At the r2SCAN+D3(BJ)-ATM level, a neutral vacant titanium site in a sheet of Hf2TiSe6 (36 atoms/cell) shows a calculated maximum gap around the Fermi energy of 0.490 eV and a calculated energy separation between the highest filled and lowest empty states of 0.000 eV.
According to r2SCAN+D3(BJ)-ATM, neutral antisite iodine on the chlorine sublattice in Y2H2ClI3 in No. 156 (32 atoms/cell) has a calculated maximum gap around the Fermi energy of 3.350 eV and a calculated energy separation between the highest filled and lowest empty states of 3.350 eV.
According to r2SCANh, selenium on the oxygen site in delafossite cuprous aluminate in No. 166 (site fraction 1/14) has a calculated maximum gap around the Fermi energy of 2.514 eV and a calculated energy separation between the highest filled and lowest empty states of 2.514 eV.
As measured, WO3 (P21/c) has a band gap of 2.6 eV (bulk). According to r2SCANh, monoclinic WO3 in P21/c has a calculated maximum gap around the Fermi energy of 2.807 eV and a calculated energy separation between the highest filled and lowest empty states of 2.807 eV.
At the HSEsol level, Ca2TeO5 in No. 15 shows a calculated maximum gap around the Fermi energy of 4.103 eV and a calculated energy separation between the highest filled and lowest empty states of 4.103 eV.
At the r2SCAN+D3(BJ)-ATM level, Ba2Cd2Sb3 in No. 12 shows a calculated maximum gap around the Fermi energy of 0.260 eV and a calculated energy separation between the highest filled and lowest empty states of 0.260 eV.
According to r2SCAN+D3(BJ), aluminum on the silicon site in InSiS3 in No. 162 (site fraction 1/6) has a calculated maximum gap around the Fermi energy of 0.522 eV and a calculated energy separation between the highest filled and lowest empty states of 0.522 eV.
Experimentally, undoped BeSe (F-43m) has a band gap of 4.2 eV. According to HSE06, iodine on the selenium site in zincblende beryllium selenide (site fraction 1/27) has a calculated maximum gap around the Fermi energy of 3.428 eV and a calculated energy separation between the highest filled and lowest empty states of 0.000 eV.
According to HISS, KAuH3 in No. 139 has a calculated maximum gap around the Fermi energy of 3.103 eV and a calculated energy separation between the highest filled and lowest empty states of 3.103 eV.
At the HSE06 level, scandium on the titanium site in TiRuAl2 in No. 216 (site fraction 1/16) shows a calculated maximum gap around the Fermi energy of 0.774 eV and a calculated energy separation between the highest filled and lowest empty states of 0.000 eV.
According to CAM-B3LYP, LaNi2O4 in No. 88 has a calculated maximum gap around the Fermi energy of 0.333 eV, a calculated energy separation between the highest filled and lowest empty states of 0.000 eV and a largest local magnetic moment (spin contribution) of 0.610 Bohr magnetons.
At the HSE06 level, antimony on the tin site in CaBi2SnO6 in No. 146 (site fraction 1/4) shows a calculated maximum gap around the Fermi energy of 4.072 eV and a calculated energy separation between the highest filled and lowest empty states of 0.000 eV.
Measurements on undoped GeO2 (rutile, P42/mnm) find a band gap of 4.68 eV. According to vdW-DF2, vanadium on the germanium site in α-PbO2-type germania (site fraction 1/8) has a calculated maximum gap around the Fermi energy of 1.218 eV and a calculated energy separation between the highest filled and lowest empty states of 0.000 eV.
Experimentally, undoped CsK2Sb (Fm-3m) has a band gap of 1.0 eV. According to HSE06, radium on the cesium site in potassium cesium antimonide in No. 225 (site fraction 1/8) has a calculated maximum gap around the Fermi energy of 1.259 eV and a calculated energy separation between the highest filled and lowest empty states of 0.000 eV.
In the lab, undoped NiAl2O4 (spinel, Fd-3m) shows an optical gap of 3.34 eV (ceramic, 298 K, UV-Vis absorption). At the HSE06 level, neutral antisite aluminum on the nickel sublattice in inverse spinel nickel aluminum oxide in No. 74 (28 atoms/cell) shows a calculated maximum gap around the Fermi energy of 0.679 eV, a calculated energy separation between the highest filled and lowest empty states of 0.063 eV, a total magnetic moment per cell of 5 Bohr magnetons and a largest local magnetic moment (spin contribution) of 1.698 Bohr magnetons.
At the r2SCAN+rVV10 level, oxygen on the fluorine site in RbScHgF6 in No. 149 (dopant: O, 2.78%) (remark: doubtful) shows a calculated maximum gap around the Fermi energy of 1.812 eV.
At the DD-r2SCANH level, sulfur on the oxygen site (6-fold site) in Mg6SnO8 in No. 225 (dopant: S, 12.5%) shows a calculated maximum gap around the Fermi energy of 6.285 eV and a calculated energy separation between the highest filled and lowest empty states of 6.285 eV.
At the HSE06 level, a neutral vacant sodium site (site 1 of 2) in Na2YInI6 in No. 146 (30 atoms/cell) shows a calculated maximum gap around the Fermi energy of 2.213 eV, a calculated energy separation between the highest filled and lowest empty states of 0.700 eV, a total magnetic moment per cell of 1 Bohr magnetons and a largest local magnetic moment (spin contribution) of 0.321 Bohr magnetons.
Experimentally, undoped PbS (phase not stated) has a band gap of 0.41 eV (bulk crystal). According to HSE06, gold on the lead site (6-fold site) in lead(II) sulfide in No. 11 (site fraction 1/16) has a calculated maximum gap around the Fermi energy of 1.282 eV and a calculated energy separation between the highest filled and lowest empty states of 0.000 eV.
According to AM05, phosphorus on the tellurium site in Cs2PbTe2 in No. 15 (site fraction 1/12) has a calculated maximum gap around the Fermi energy of 1.380 eV and a calculated energy separation between the highest filled and lowest empty states of 0.159 eV.
At the HSE06 level, chlorine on the selenium site (4-fold site) in Ag2SiSe3 in No. 14 (site fraction 1/12) shows a calculated maximum gap around the Fermi energy of 1.493 eV and a calculated energy separation between the highest filled and lowest empty states of 0.000 eV.
According to HSE06, lead on the silver site (5-fold site) in silver(I) dichromate in No. 2 (site fraction 1/8) (remark: doubtful) has a calculated maximum gap around the Fermi energy of 1.740 eV.
At the LAK level, MgBeSi2P4 in I-4 shows a calculated maximum gap around the Fermi energy of 1.952 eV and a calculated energy separation between the highest filled and lowest empty states of 1.952 eV.
According to HSE06, a neutral vacant mercury site in BeHgGeSe4 in No. 82 (35 atoms/cell) has a calculated maximum gap around the Fermi energy of 1.339 eV, a calculated energy separation between the highest filled and lowest empty states of 0.000 eV, a total magnetic moment per cell of 2 Bohr magnetons and a largest local magnetic moment (spin contribution) of 0.234 Bohr magnetons.
At the LDA level, tin on the phosphorus site in Al4PAs3 in No. 115 (site fraction 1/4) shows a calculated maximum gap around the Fermi energy of 0.719 eV and a calculated energy separation between the highest filled and lowest empty states of 0.000 eV.
According to HSE06, RbAuZnS2 in No. 67 has a calculated maximum gap around the Fermi energy of 2.737 eV and a calculated energy separation between the highest filled and lowest empty states of 2.737 eV.
As measured, B3Si (Imma) has a band gap of 2.0 eV (diffuse reflectance). At the B3PW91 level, B3Si in No. 74 shows a calculated maximum gap around the Fermi energy of 2.480 eV and a calculated energy separation between the highest filled and lowest empty states of 2.480 eV.
Measurements on undoped La2MnNiO6 (phase not stated) find a band gap of 1.08 eV (direct). According to r2SCAN+rVV10, magnesium on the nickel site in rhombohedral double perovskite La2MnNiO6 (site fraction 1/4) has a calculated maximum gap around the Fermi energy of 1.623 eV and a calculated energy separation between the highest filled and lowest empty states of 1.623 eV.
As measured, undoped Zn2GeO4 (willemite, R-3) has a band gap of 4.6 eV. At the MN15-L level, indium on the zinc site (site 1 of 2) in willemite-type zinc germanate (site fraction 1/12) shows a calculated maximum gap around the Fermi energy of 2.300 eV and a calculated energy separation between the highest filled and lowest empty states of 0.000 eV.
At the r2SCAN+D3(BJ) level, aluminum on the gallium site in GaSBr in No. 31 (site fraction 1/8) shows a calculated maximum gap around the Fermi energy of 2.731 eV and a calculated energy separation between the highest filled and lowest empty states of 2.731 eV.
At the LAK level, neutral antisite germanium on the silicon sublattice (site 2 of 4) in SnSiGe2 in No. 8 (32 atoms/cell) shows a calculated maximum gap around the Fermi energy of 0.578 eV and a calculated energy separation between the highest filled and lowest empty states of 0.578 eV.
At the DD-r2SCANH level, iodine on the selenium site in KAcSeTe in No. 160 (site fraction 1/7) shows a calculated maximum gap around the Fermi energy of 2.625 eV, a total magnetic moment per cell of 1 Bohr magnetons and a largest local magnetic moment (spin contribution) of 0.045 Bohr magnetons.